First-principles data

At the r2SCAN meta-GGA level, SrAg2Te2 [P-3m1] shows an electron effective mass of 0.14 m_e.
At the r2SCAN+D3(BJ) level, trigonal ordered NbS0.75Se1.25 [P3m1] shows a ρ_calc of 5.609 g/cm3, a mean nearest-neighbour distance of 2.534 Å, a lattice parameter a of 3.413 Å, a unit cell dimension c of 25.33 Å and a mean bond length between the Nb site and its 6 nearest neighbours of 2.551 Å.
At the r2SCAN meta-GGA level, hexagonal RbAcTe2 [P6_3/mmc] (on the lattice of CsAcTe2) shows a static εr of 11.9.
At the r2SCAN meta-GGA level, rhombohedral ordered Ca2PCl0.5I0.5 [R-3m] shows a frequency of the lowest Γ-point optical mode (negative values denote imaginary frequencies) of 52.61 cm^-1, an orientationally averaged electronic relative permittivity εr,∞ of 5.158, a polarization-averaged long-wavelength refractive index of 2.271 and a birefringence n∥ − n⊥ relative to the optic axis of -0.145.
At the DFT (PBEsol) level, rhombohedral ordered K0.2Na0.8I [R-3m] shows a θD^el of 153.8 K.
According to r2SCAN meta-GGA, tetragonal ordered Cs1.5Rb0.5Te [P-4m2] (-0.75% biaxial strain in the (001) plane) has a static εr of 5.8.
At the DFT (PBEsol) level, Cu2CdSnS2Se2 [C2] (+0.75% biaxial strain in the (001) plane) shows an energy difference ΔE with respect to the unstrained lattice of 0.633 meV/atom and a mean in-plane normal stress in the tension-positive convention of 0.620 GPa.
According to r2SCAN meta-GGA, trigonal CuGeBi [P3m1] has a formation energy per atom of 0.25 eV/atom.
According to DFT (PBEsol), tetragonal YGe2 [I4/mmm] has a DOS near EF (about ±0.2 eV) of 0.374 states/eV per atom and an average vF of 7.296 10⁵ m/s.
At the r2SCAN+SOC level, hexagonal Ti6PdSn2 [P-62m] shows a DOS near EF (about ±0.2 eV) of 0.887 states/eV per atom.
At the vdW-DF-cx level, rhombohedral Na2PdO2 [R-3m] shows a calculated electronic band gap of 0.00 eV.
At the TASK level, cubic BeZn3Te4 [P-43m] (-0.75% biaxial strain in the (111) plane) shows a calculated smallest direct gap of 2.959 eV.
According to SG4, trigonal ordered Cs1.5Rb0.5NaP [P3m1] (remark: without LO-TO splitting) has a highest phonon wavenumber at q = 0 (without LO–TO splitting) of 180 cm^-1.
According to HSE06 hybrid DFT, MgAs2 [I4122] (+3.6% shear strain between [110] and [001]) has a calculated electronic band gap of 1.49 eV.
At the DFT (PBEsol) level, tetragonal Cu2ZnI4 [I-42m] (-1% uniaxial strain along [100]) shows an average volume per atom of 29.7 Å^3/atom.
At the r2SCAN meta-GGA level, cubic C [Fd-3m] (-1% uniaxial strain along [110]) shows an average volume per atom of 5.6 Å^3/atom. In the lab, unstrained C (Fd-3m) shows a volume of 5.67 Å³/atom (293 K, diffraction).